First-principles data

crystal  space group  system  functional  remark  result  expt.
tetragonal HfO2  -  -  GGA-PBEsol  -  mean electronic relative permittivity 4.988  HfO2 (phase not stated): electronic permittivity = 4 (from refractive index squared)
ordered RbAuI2.5Cl0.5  Cm, No. 8  -3% biaxial strain in the (100) plane  LDA  -  energy relative to the unstrained cell 13.33 meV/atom; mean in-plane stress, positive in tension -2.219 GPa  -
GeBi2Se2Te2  I-4m2, No. 119  -  PET-OMAD-S (machine-learned potential)  -  formation energy -0.13 eV per atom  -
ordered Ta0.5Nb0.5P  P-6m2, No. 187  -  r²SCAN  -  lowest optical phonon at the zone centre (negative if imaginary) 125.9 cm⁻¹  -
Ti2ZrPb3O9  Cmmm, No. 65  -  GGA-PBEsol  -  electron effective mass 0.68 electron masses  -
Sn3Ba3SiGe2  R32, No. 155  -  SevenNet-0 (machine-learned potential)  -  formation energy -0.53 eV per atom  -
RuSrO3  P4/mmm, No. 123  -  GGA-PBE  -  volume 12.5 Å³ per atom  RuSrO3 (Pnma): volume = 12.08 Å³/atom (diffraction)
CrKF3  Pm-3m, No. 221  at 4 GPa  GGA-PBEsol  -  magnetic moment 0.80 μB per atom  -
GaLuO3  P3m1, No. 156  -3.6% biaxial strain in the (0001) plane  GGA-PBEsol  doubtful  lattice constant a 3.184 Å; lattice constant c 6.753 Å; mean distance to the nearest neighbour 1.938 Å  -
In7N4P3  R3m, No. 160  -  GGA-PBEsol  -  formation energy 0.06 eV per atom  -
Co6Sm6As17  I-43m, No. 217  -  GGA-PBE  -  formation energy -0.59 eV per atom  -
antiperovskite InSc3C  -  -  LDA  doubtful  density of states within about 0.2 eV of the Fermi level 0.164 states/eV per atom  -